Simulation summary

* BiInNi₂ [Pmm2], at p = 4 GPa: PET-OMAD-S (machine-learned potential) volume 16.8 Å³ per atom
* SnCuIn [I4/mmm]: PET-MAD-S 1.6 (machine-learned potential) volume 21.1 Å³ per atom
* PbInTe₂ [P4/mmm]: r2SCAN volume 32.8 Å³ per atom
* Y2PbZrO6 [R32]: optB88-vdW volume 15.2 Å³ per atom
* ZnBaNF [P4/nmm]: LAK volume 16.6 Å³ per atom
* AlF₃ [Pm3̄m], ε_biax = +1.5% in the (111) plane: PBE+D3(BJ) volume 12.0 Å³ per atom [observed: unstrained AlF3 (R-3c): volume 10.92 Å³/atom (diffraction)]
* BiTaSc₂N₄ [P6̄m2], -3% strain applied along the [11̄00] axis: PBE volume 12.2 Å³ per atom
* zinc-blende GaSb [F-43m]: PBEsol volume 28.5 Å³ per atom
* BiAlAg₆ [Pmm2], +1.5% strain applied along the [010] axis: PBE volume 19.3 Å³ per atom
* In₂YN₃ [P3̄m1]: PBE volume 13.6 Å³ per atom
* In2GaAlN4 [P3m1], at 3 GPa: revPBE volume 13.6 Å³ per atom
* Zr₂HfSn₃O₉ [Cmmm]: PBE volume 14.5 Å³ per atom
* Ag2CoVO4 [P2/c]: PBE+U volume 12.7 Å³ per atom
* Al₃PAs₂ [I4̄m2]: PBE+D3(BJ) volume 21.9 Å³ per atom
* Cd₂CaP₂ [P3̄m1]: PBE volume 22.8 Å³ per atom [observed: volume 22.28 Å³/atom (diffraction)]
* wurtzite AlN [P63mc]: LDA volume 10.1 Å³ per atom [observed: volume 10.43 Å³/atom (diffraction)]